First-principles data

Crystal  Symmetry  Case  Theory  Remark  Result  experiment
Ir2VO6  P42/mnm, no. 136  -  DFT-r2SCAN  -  largest atomic magnetic moment 0.94 μ_B; spontaneous magnetization 0.00 T; magnetic energy difference ΔE = E_other − E_FM (lowest-energy other order) -6 meV per magnetic atom  -
Sr2IrO5  P21/c, no. 14  -  DFT-HSE06  -  largest atomic magnetic moment 1.12 μ_B; spontaneous magnetization 0.00 T; magnetic energy difference ΔE = E_other − E_FM (lowest-energy other order) -12 meV per magnetic atom  -
Eu2LuS3  P-3m1  (10-13) surface  DFT-r2SCAN  -  surface formation energy 0.7 J/m2  -
Cs2Au2CdBi2  C2/m  -  HSEsol  -  total magnetic moment per atom 0.0 μB per atom  -
Y2Co2Se5  P-4m2, no. 115  -  r2SCAN+rVV10  -  atomic volume 23 Å3/atom  -
B7C6N7  R3m, no. 160  -  DFT-r2SCAN  -  total magnetic moment per atom 0.0 μB per atom  -
Y2Mn3P4  C2/m, no. 12  -  r2SCAN+rVV10  -  total magnetic moment per atom 0.0 μB per atom  -
Co13Pt3  R3m  -  DFT-r2SCAN  -  crystal density 11.93 g/cm3; ΔE vs. competing phases 34 meV atom⁻¹; cohesive energy 4.96 eV atom⁻¹; DOS at E_F 0.66 per eV per atom  -
LiCd2AuS4  Cmmm, no. 65  -  AFQMC on cohesion (against r2SCAN)  -  change in cohesive energy on going from DFT to auxiliary-field QMC 0.04 eV atom⁻¹  -
Sc2MoN3  P63/mmc, no. 194  -  DFT-r2SCAN  -  computed bandgap energy 0.0 eV  -
NbSnSb  Fmmm, no. 69  -  DFT-r2SCAN  -  atomic volume 22 Å3/atom  -
VMn2  I4/mmm  -  DFT-PBEsol  -  compression modulus 276 GPa  -
Sr2V2O5  Pnma, no. 62  -  r2SCAN+U  -  atomic volume 14 Å3/atom  -
Cu2NbO3  Pca21, no. 29  -  DFT-r2SCAN  the magnetic order is undecided  absolute DOS spin polarization at E_F 58 %; magnetic energy difference ΔE = E_other − E_FM (lowest-energy other order) 0.0 meV per magnetic atom  -
ScCoNi3As4  P3m1, no. 156  -  r2SCAN+rVV10  the magnetic order is undecided  largest atomic magnetic moment 0.74 μ_B; spontaneous magnetization 0.00 T; absolute DOS spin polarization at E_F 0.00 %; magnetic energy difference ΔE = E_other − E_FM (lowest-energy other order) -3.6 meV per magnetic atom  -
Y11Ti9N20  P3  no spin  DFT-r2SCAN  -  atomic volume 13 Å3/atom  -
Hf3P4  P4/nmm, no. 129  -  r2SCAN+rVV10  -  atomic volume 18 Å3/atom  -
Ca3Ni4  P-6m2  -  a learned potential, on a structure that the potential relaxed and DFT didn't  -  mean atomic volume of the structure optimised with a machine-learned potential and not with DFT 20.53 Å3/atom; formation energy from a machine-learning potential on its own relaxed structure without DFT relaxation -0.039 eV atom⁻¹; ML-potential decomposition energy (negative if stable, structure relaxed by the potential and not by DFT) 85 meV atom⁻¹  -
WFe  Pm-3m, no. 221  -  DFT-r2SCAN  -  crystal density 14.60 g/cm3; ΔE vs. competing phases 243 meV atom⁻¹; cohesive energy 6.07 eV atom⁻¹; DOS at E_F 0.48 per eV per atom  -
KClO3  P-43m, no. 215  -  DD-RSH-CAM  -  computed bandgap energy 9.8 eV  KClO3 (P21/m): band gap 8.0 eV (reflection and photoemission yield spectra)
MgAuO2(NO3)  P-1, no. 2  ISPIN = 1  r2SCAN+rVV10  -  crystal density 4.79 g/cm3; cohesive energy 4.01 eV atom⁻¹  -
TlFeO2  P42/mnm  -  r2SCAN+U  -  crystal density 5.61 g/cm3; ΔE vs. competing phases 96 meV atom⁻¹  -
CaAl2TaS6  P63/mcm  -  DFT-r2SCAN  -  formation energy per atom -1.4 eV atom⁻¹  -
PH4Br  P4/nmm, no. 129  -  r2SCAN+rVV10  -  crystal density 2.50 g/cm3; ΔE vs. competing phases -123 meV atom⁻¹; cohesive energy 2.62 eV atom⁻¹  density 2.37 g/cm³ (tetragonal, powder, X-ray density)
Ca3LaAs3  R3c, no. 161  -  DFT-r2SCAN  -  crystal density 4.33 g/cm3; ΔE vs. competing phases 5 meV atom⁻¹; cohesive energy 4.19 eV atom⁻¹  -
Mn3Co2Si  Fd-3m, no. 227  -  DFT-r2SCAN  -  formation energy per atom -0.3 eV atom⁻¹  -
SrMgH4  Cmc21, no. 36  -  DFT-r2SCAN  -  average H2 desorption energy for complete release 1.38 eV per molecule; maximum mass loss as H2 3.48 %  -
Th3Ga2S2  R-3m  -  the RPA on the bulk modulus (on r2SCAN's orbitals)  -  bulk modulus K calculated within the RPA 119 GPa  -
Ta4CoN2  Cmcm, no. 63  -  DFT-r2SCAN  -  total magnetic moment per atom 0.0 μB per atom  -
Mo2Mn4Al3C3  Cmcm, no. 63  -  DFT-r2SCAN  -  largest atomic magnetic moment 2.39 μ_B; spontaneous magnetization 0.00 T; absolute DOS spin polarization at E_F 0.00 %; magnetic energy difference ΔE = E_other − E_FM (lowest-energy other order) -4 meV per magnetic atom  -
Cu4O  Imma, no. 74  -  DFT-r2SCAN  -  formation energy per atom -0.3 eV atom⁻¹  -
Mg2HfV2O6  Pnma, no. 62  -  r2SCAN+U  -  total magnetic moment per atom 0.0 μB per atom  -